Simulation summary

When MnFeCo₄Ni₂ (P3m1) (+2% biaxial strain in the (0001) plane) is calculated with PET-OMat-S (machine-learned potential), the volume is 11.2 Å³/atom.
We ran PW91 on Al4Ga3P5As2 (R3m) and found that its volume is 21.9 Å³/atom.
We ran GFN1-xTB (tight binding) on Ga₂AlAs₃ (P3m1) and found that its volume is 23.2 Å³/atom.
Experimentally, unstrained ZnS (4-layer polytype, P63mc) has a volume of 19.81 Å³/atom (diffraction). When 4H-ZnS (P63mc) (+1% biaxial strain in the (0001) plane) is calculated with GGA-PBE, the volume is 20.8 Å³/atom.